Computed values

[RPBE] MnCo3 (space group Pm-3m) (remark: doubtful): N(E) within ~0.2 eV of EF = 1.811 states/eV per atom, avg. Fermi velocity vF = 2.303 10⁵ m/s
[MACE-MPA-0 (machine-learned potential)] Li₂AuP (space group P6₃/mmc), under biaxial strain of +1.2% in the (0001) plane: E(ε) − E(0) = 2.373 meV/atom, half-trace of the in-plane stress tensor (compression negative) = 1.974 GPa
[PBE] LaCrGe₃ (space group P6₃/mmc): formation energy per atom = -0.5 eV per atom
[PBEsol] Fe₅SnN₆ (space group C2/m): density = 7.422 g/cm^3, average distance from each atom to its closest neighbor = 2.007 Å, lattice parameter a = 5.138 Å, b-axis length = 8.770 Å, lattice constant c = 5.045 Å, cell angle beta (conventional cell) = 108.4 deg
[MACE-MPA-0 (machine-learned potential)] InAlO₃ (space group R32): elastic constant C44 = 79.92 GPa, isotropic Poisson ratio (VRH) = 0.299, polycrystalline longitudinal elastic wave velocity vl = 7.198 km/s, speed of sound (shear waves, polycrystal) = 3.855 km/s, Debye temperature (elastic) = 579.1 K
[PBE] Pd3Fe (space group I4/mmm): volume = 15 A^3/atom
[HSE06@PBE] ZrPtS₂Se₂, nanosheet, +0.75% in-plane biaxial strain: calculated Eg = 1.3 eV
[r²SCAN] H₄MnO₂BrCl (space group Cm), uniaxially strained by +1.5% along [010]: largest local magnetic moment (spin contribution) = 4.562 μ_B
[CHGNet 0.3.0 (machine-learned potential)] B2 TiRu: volume = 15 A^3/atom; vs experiment: volume = 14.47 Å³/atom (diffraction)
[SevenNet-0 (machine-learned potential)] CaNb₂Se₆ (space group P4₂/mnm): formation energy per atom = -0.8 eV per atom
[PET-OMat-S (machine-learned potential)] NiZnSe₂ (space group R3̄m): volume = 17 A^3/atom
[PET-MAD-S 1.6 (machine-learned potential)] β-NiZn (space group Pm-3m) (remark: without LO-TO splitting): highest Γ-point phonon frequency = 253 cm^-1
[r2SCAN+D3(BJ)] Se₃Cl₂ (space group P2₁/c): me* = 0.95 m0
[PBE] Pb₂Cd₂SeTe₃ (space group Pmmm) (remark: doubtful): N(E) within ~0.2 eV of EF = 0.212 states/eV per atom
[r²SCAN] Sr₄CuCoN₄ (space group C2/m), under biaxial strain of +1% in the (001) plane: volume = 18 A^3/atom
[HSE06] Ti₄TaN₅ (space group Immm): calculated Eg = 0.0 eV
[PET-MAD-S 1.6 (machine-learned potential)] Hg₂AsI (space group R3m), under biaxial strain of +1.6% in the (0001) plane, other dimensions fixed: E(ε) − E(0) = 4.428 meV/atom, half-trace of the in-plane stress tensor (compression negative) = 1.274 GPa
[PBE] alpha-quartz SiO2 (space group P3221), +2.4% biaxial strain in the (10-10) plane (remark: doubtful): εzz (z normal to the (101̄0) plane) = -0.200 %
[RPBE] ZnS (space group P3m1): me* = 0.19 m0; vs experiment: ZnS (phase not stated): electron mass = 0.27 m_e
[PBE+D3] Ca₅ZnO₆ (space group P6̄m2), under biaxial strain of +3% in the (0001) plane, other dimensions fixed: harmonic average of the effective mass of holes over crystal directions = 3.467 m0
[HSE03] GeBiSbTe₄ (space group R3̄m), uniaxially strained by +1% along [11̄00]: calculated Eg (direct) = 0.604 eV; vs experiment: unstrained GeBiSbTe4 (trigonal, R-3m): band gap = 0.2 eV
[PET-OMAD-S (machine-learned potential)] Sc₃BSn (space group Pm3̄m), using the Sc₃BPb cell parameters: shear modulus (VRH average) = 66.20 GPa, VRH Young's modulus = 155.1 GPa, elastic constant C11 = 187.9 GPa, elastic constant C12 = 23.94 GPa, elastic constant C44 = 57.36 GPa, isotropic Poisson ratio (VRH) = 0.171
[MACE-MPA-0 (machine-learned potential)] NbTi₃O₈ (space group P2/m), under biaxial strain of -1% in the (010) plane: volume = 11 A^3/atom
[PBE] Bi₃SbTe₆, nanosheet, -2.4% in-plane biaxial strain: E_vac − E_VBM = 5.0 eV